DFT results

[SCAN+rVV10] monoclinic AuCuS₂F₂ (space group P2/m), 1 + 1 superlattice (remark: doubtful: it includes the strain energy of another functional's geometry): formation energy = -0.6 eV per atom
[MACE-MPA-0 (machine-learned potential)] hexagonal ordered AgAl₀.₅Ga₀.₅O₂ (space group P6̄m2), 2 + 2 superlattice: shear modulus (Hill average) = 61.63 GPa, Young's modulus (Hill average) = 162.3 GPa, Poisson's ratio (Hill average) = 0.317, longitudinal speed of sound in a polycrystal = 5.944 km/s, transverse speed of sound in a polycrystal = 3.079 km/s, elastic Debye temperature = 447.9 K
[r2SCAN] cubic NbRuBa₂O₆ (space group Fm3̄m): density of states within about 0.4 eV of the Fermi level = 0.269 states/eV per atom, spin polarisation near the Fermi level = -86.92 %, largest spin moment on one atom = 0.788 μB
[SevenNet-0 (machine-learned potential)] CrV2C (space group Cmcm) (remark: doubtful: it relaxed to a cell whose proportions differ from the given one's by over 8%): shear modulus (Hill average) = 59.60 GPa, Young's modulus (Hill average) = 164.8 GPa, highest zone-centre vibration of the computed cell = 550.4 cm⁻¹, Poisson's ratio (Hill average) = 0.383, longitudinal speed of sound in a polycrystal = 6.892 km/s, transverse speed of sound in a polycrystal = 3.007 km/s
[PBEsol] tetragonal RbBrF (space group I4/mmm): volume = 26 Å³ per atom
[PBEsol] tetragonal USTe (space group P4/nmm): density of states within about 0.4 eV of the Fermi level = 2.073 states/eV per atom, spin polarisation near the Fermi level = 94.46 %, largest spin moment on one atom = 2.035 μB
[SevenNet-0 (machine-learned potential)] trigonal MnCuNaSe₂ (space group P3m1): formation energy = -0.6 eV per atom
[r2SCAN] rhombohedral NiIrHfSi₃ (space group R3m): density of states within about 0.4 eV of the Fermi level = 0.273 states/eV per atom
[PBEsol+DMFT] CuAl2Ru2 (space group P2/c), 2 + 2 superlattice: largest lasting moment of a d shell in the paramagnet = 0.156 μB, largest instantaneous moment of a d shell = 1.501 μB, mass enhancement of the quasiparticles = 1.203
[r2SCAN] rhombohedral ordered Ga₀.₅Al₀.₅O (space group R3̄m): calculated band gap = 0.0 eV
[LDA] tetragonal Co₆TiTa (space group I4mm), 1 + 1 superlattice: density of states within about 0.4 eV of the Fermi level = 1.384 states/eV per atom, spin polarisation near the Fermi level = -5.48 %, largest spin moment on one atom = 0.249 μB
[MACE-MPA-0 (machine-learned potential)] tetragonal ordered InSb₀.₅As₀.₅ (space group P4/nmm), 2 + 2 superlattice: shear modulus (Hill average) = 16.83 GPa, Young's modulus (Hill average) = 45.54 GPa, Poisson's ratio (Hill average) = 0.353
[PET-OMAD-S (machine-learned potential)] BaSrMg2Si2 (space group P4mm): formation energy = -0.4 eV per atom
[MACE-MPA-0 (machine-learned potential)] monoclinic AgCuY₂Sr₂SeSTe₄ (space group Cm), 2 + 2 superlattice: bulk modulus = 39 GPa
[PBEsol+DMFT] trigonal Ni₆PtPd (space group P3̄m1), 2 + 2 superlattice: calculated band gap = 0.0 eV
[LDA] tetragonal AgCuTh₂As₂O₂ (space group P4̄m2): density of states within about 0.4 eV of the Fermi level = 0.052 states/eV per atom
[r2SCAN] β-CuRbC₂: volume = 25 Å³ per atom; vs experiment: volume 24.47 Å³/atom (diffraction)
[WC+SOC] AlB2-type niobium diboride: calculated band gap = 0.0 eV; vs experiment: band gap 0 eV (AlB2 type, a metal, no gap)
[PBEsol] monoclinic PbAuY₂ (space group P2₁/m): volume = 26 Å³ per atom
[PBEsol] Zr4MnFe3 (space group P4/mmm): density = 7.959 g/cm³, mean distance to the nearest neighbour = 2.696 Å, lattice constant a = 3.128 Å, lattice constant c = 12.52 Å, mean distance from Zr to its 8 nearest neighbours = 2.710 Å
[WC] Ti6NiPt (space group Pm-3), 1 + 1 superlattice: density of states within about 0.4 eV of the Fermi level = 1.302 states/eV per atom
[PET-OMat-S (machine-learned potential)] hexagonal Ag₂Mg₃Ba (space group P6/mmm): elastic constant C44 = 18.56 GPa, highest zone-centre vibration of the computed cell = 271.3 cm⁻¹, Poisson's ratio (Hill average) = 0.307, longitudinal speed of sound in a polycrystal = 3.570 km/s, transverse speed of sound in a polycrystal = 1.884 km/s, elastic Debye temperature = 211.3 K
[MN15-L] KSbSTe (space group P21/m): calculated band gap = 1.0 eV
[HSE06] SrSb2 (space group P21/m) (remark: doubtful: it includes the strain energy of another functional's geometry): formation energy = -0.8 eV per atom